{"formula": "Pt4S4Se3Te", "sg": "Pm", "case": "Sb atom occupying a S lattice site (SbS) (site 3 of 4), 1 in 8", "xc": "mBEEF", "remark": "doubtful: it includes the strain energy of another functional's geometry", "substitution energy [eV]": 0.3}
{"formula": "Sr2Zn2Sb2O", "sg": "P63/mmc", "case": "neutral missing Sr atom (VSr) (3-fold site), 42-atom cell, from the pure elements", "xc": "HSE06", "remark": "doubtful: it includes the strain energy of another functional's geometry", "E_form [eV]": 4.9}
{"formula": "CaMg3Cu3(0001)", "sg": "P63/m", "case": "10.6 Å film", "xc": "SG4", "vacuum work function [eV]": 3.4}
{"formula": "MgPd5Al4(110)", "sg": "P4/mmm", "case": "4.3 Å film", "xc": "HSEsol", "vacuum work function [eV]": 4.6}
{"formula": "α-stannous oxide", "sg": "P4/nmm", "case": "Sb atom occupying a Sn lattice site (SbSn), 25% Sb", "xc": "r2SCAN+D3(BJ)", "density of states within about 0.4 eV of the Fermi energy [states/eV per atom]": 0.204}
{"formula": "Sc2RuPd(110)", "sg": "P4/mmm", "case": "4.6 Å film", "xc": "r²SCAN", "vacuum work function [eV]": 3.8}
{"formula": "InGaN2", "sg": "Cc", "case": "neutral missing N atom (VN) (site 2 of 4), 32-atom cell", "xc": "r²SCAN", "theoretical widest band gap in the vicinity of the Fermi level [eV]": 1.706, "theoretical E_LUMO − E_HOMO [eV]": 0.000, "measured": "In0.5Ga0.5N (alloy, wurtzite, P63mc): band gap 1.75 eV (film, 295 K, optical absorption)"}
{"formula": "Ba4Au3Zn", "sg": "Pmm2", "case": "neutral Au on the Zn site (AuZn), 32-atom cell", "xc": "AM05", "density of states within about 0.4 eV of the Fermi energy [states/eV per atom]": 0.660}
{"formula": "Ba3SrO8", "sg": "Fmmm", "xc": "r²SCAN", "cell volume per atom [Å3/atom]": 17}
{"formula": "Al4CO4", "sg": "Cmc21", "case": "(010) surface, 8.6 Å film", "xc": "MACE-MPA-0+D3(BJ) (machine-learned potential)", "E_surf [J/m2]": 2.6}
{"formula": "PtPdCu2", "sg": "Fm-3m", "xc": "GGA-PBEsol", "density of states within about 0.2 eV of the Fermi energy [states/eV per atom]": 1.244, "⟨v_F⟩ [10⁵ m/s]": 2.216, "G_VRH [GPa]": 43.49, "Young's modulus (Voigt–Reuss–Hill average) [GPa]": 121.9, "elastic stiffness c11 [GPa]": 216.3, "elastic stiffness c12 [GPa]": 200.6}
{"formula": "TiTa5Pt2", "sg": "P-4m2", "xc": "HSE12s", "cell volume per atom [Å3/atom]": 17}